Simulation summary

| Formula | Space group | System | Functional | Remark | Calculated band gap [eV] | experiment |
|---|---|---|---|---|---|---|
| ordered ZnS0.5Se0.5 | R3m | - | HSEsol | - | 2.35 | - |
| ordered Ge0.5Si2.5N4 | I-4 | +2.25% biaxial strain in the (100) plane | GFN1-xTB (tight binding) | - | 3.31 | - |
| theta-Al2O3 | C2/m | -0.5% uniaxial strain along [010] | PBE0 | - | 7.05 | unstrained Al2O3 (θ, C2/m): band gap 7.4 eV |
| bismuth phosphate | Cmcm | +2.25% biaxial strain in the (010) plane, other dimensions held | HSE06@PBE | - | 5.21 | unstrained BiPO4 (phase not stated): band gap 3.85 eV |
| cesium cadmium triiodide | Pm-3m | - | r²SCAN | - | 0.16 | - |
| SnHf2MoS8 | P3m1 | - | MS2 | - | 0.00 | - |
| MnCrB7C | Pm | - | LDA | - | 0.00 | - |
| silicon diselenide | Ibam | -2.4% uniaxial strain along [001] | r2SCAN+D3(BJ) | - | 2.01 | unstrained SiSe2 (phase not stated): band gap 2.4 eV |
| In4Al4P4Sb3As | R3m | +1% biaxial strain in the (0001) plane | HSE06@PBE | - | 0.73 | - |
| Li4PCl | R-3m | +1% biaxial strain in the (0001) plane | rSCAN | - | 1.11 | - |
| Si3Ge3N8 | Pm | +4.5% shear strain between [100] and [010] | revPBE | - | 3.13 | - |
| GaAlO3 | R3c | - | HSE06@PBE | - | 5.68 | GaAlO3 (alloy, R-3c): band gap 6.45 eV (film, XPS energy-loss onset) |
| CdZnTe2 | P-4m2 | - | PBE | - | 0.92 | - |
| TaWSe4 | - | isolated sheet, +1.5% biaxial strain in its plane | r²SCAN | - | 0.00 | - |
| Rb2KScF6 | I4/m | - | HSE06 | - | 8.77 | - |
| Al3PAsSb | Cm | - | LDA | - | 0.82 | - |
| PbTiO2Te | Pmm2 | - | PBE | - | 0.00 | - |
| beta-manganese pyrovanadate | - | -1.5% uniaxial strain along [100] | PBE | doubtful: the gap is so narrow that the bands may be crossed or inverted | 0.05 | unstrained Mn2V2O7 (beta, monoclinic thortveitite-like, C2/m): band gap 1.75 eV (powder, UV-vis diffuse reflectance) |
| ordered InP0.6As0.4 | R3m | +0.5% uniaxial strain along [0001] | PBEsol | - | 0.00 | InP0.6As0.4 (alloy, F-43m): band gap 0.93 eV (film, 4 K, photoluminescence) |
| In3GaSe3S | P3m1 | -1.5% biaxial strain in the (0001) plane | r2SCAN+D3(BJ) | - | 1.17 | - |
| ordered MoSe0.5Te1.5 | P3m1 | +2% uniaxial strain along [0001], other dimensions held | rVV10 | - | 0.62 | - |
| CdZnGeO4 | Pmma | - | PBEsol | - | 0.54 | - |
| ordered Cd0.5Zn0.5Se | P3m1 | -1% uniaxial strain along [1-100] | HSE06@PBE | - | 1.61 | unstrained Cd0.5Zn0.5Se (alloy, F-43m): band gap 2.1 eV (experimental value quoted from Adachi's 2009 compilation) |
| Zn4InScO7 | P6_3/mmc | - | PBE | - | 1.22 | - |